At the r2SCAN meta-GGA level, monoclinic Hf5Ir2Cu3AlSn4 (C2) shows a volume of 19.9 Å³/atom. At the r2SCAN+rVV10 level, trigonal KNaNb2Te4 (P-3m1) shows a shear modulus of 33 GPa and a Young's modulus of 81 GPa. According to r2SCAN meta-GGA, trigonal YAl3C3 (P-31m) has a density of 3.68 g/cm³, an energy above competing phases of 151 meV/atom and a cohesive energy of 5.68 eV/atom. According to r2SCAN meta-GGA, Cu2Zn7Se8 (Imm2) has an energy of formation of -0.66 eV/atom. According to a hybrid's calculation of manganese's light (HSE06 ΔSCF on r2SCAN+U's structure, scaled to measurement), CaTe2O5 (P42/nbc) (ion: Mn2+) has an energy of Mn²⁺'s emission of 1.99 eV. According to HSE06 hybrid DFT, HgSi2O4 (P-3m1) has a theoretical least direct gap of 1.43 eV, a theoretical band gap with spin-orbit coupling of 0.22 eV, a density of 3.65 g/cm³ and an energy above competing phases of 36 meV/atom. According to r2SCAN meta-GGA, orthorhombic Hf2Ru5Ga2 (Cmcm) has a bulk modulus of 222 GPa. According to r2SCAN meta-GGA, orthorhombic antiperovskite Ba3GeO has a density of 5.35 g/cm³, an energy above competing phases of -29 meV/atom and a cohesive energy of 4.08 eV/atom. According to r2SCAN meta-GGA, a (100) slab of cubic MoZn12 (Im-3) has a work function of 4.40 eV. According to HSE06 hybrid DFT, tetragonal NaBi2OS2Cl (P4/nmm) has a theoretical least direct gap of 1.35 eV. According to r2SCAN meta-GGA, K2BiS2 (P-1) has an electronic permittivity by r2SCAN of 4.37. At the HSE06 hybrid DFT level, monoclinic LaBi3S8 (Cm) shows a theoretical least direct gap of 1.91 eV. At the r2SCAN meta-GGA level, tetragonal MnAl (P4/nmm) shows a shear modulus of 48 GPa and a Young's modulus of 120 GPa. At the r2SCAN+rVV10 level, a (10-16) slab of trigonal Zn2GeTe4 (P-3m1) (remark: perhaps lowered by a distortion) shows a surface energy of 0.22 J/m2. According to HSE06 hybrid DFT, monoclinic Na2Y4SnSe2S6 (C2/m) has a theoretical band gap of 2.21 eV. According to r2SCAN meta-GGA, cubic Dy4IrAl (F-43m) has an energy of formation of -0.62 eV/atom. According to r2SCAN meta-GGA, the (001) surface of TiNi15Cu14H16 (P1) has an adsorption energy of whole H2 in r2SCAN of -0.27 eV. At the the study of a defect in DD-RSH-CAM (with r2SCAN+rVV10's lattice and size correction) level, N incorporated on the O sublattice (N_O) in triclinic (COS)(CO2)7 (P1) shows a defect's donor level by DD-RSH-CAM, below the conduction-band bottom of 6.73 eV, a defect's acceptor level by DD-RSH-CAM, above the valence-band top of 5.07 eV and a defect's deepest level by DD-RSH-CAM, from the nearer band edge of 4.94 eV. According to r2SCAN meta-GGA, ZnGeN2 (I-42d) has a theoretical band gap of 1.97 eV. Experiment gives ZnGeN2 (Pna21) a band gap of 3.2 eV (powder, diffuse reflectance at room temperature). According to r2SCAN+rVV10, monoclinic AlTi2Se4 (Pm) has a barrier to sliding of 1.22 meV/Å² and a barrier to sliding, at the harder gap if there are two of 1.22 meV/Å². At the r2SCAN+rVV10 level, monoclinic Sc4Zr9S24 (Cm) shows an energy of formation of -1.90 eV/atom. According to r2SCAN meta-GGA, a (100) slab of tetragonal MnFe2Co (I4/mmm) has a work function of 4.48 eV. According to r2SCAN meta-GGA, rhombohedral ScZrAs2 (R-3m) has a net moment of 0.00 μB/atom. At the r2SCAN meta-GGA level, a (101) slab of tetragonal ZrGaAl2 (I4/mmm) shows a work function of 4.50 eV.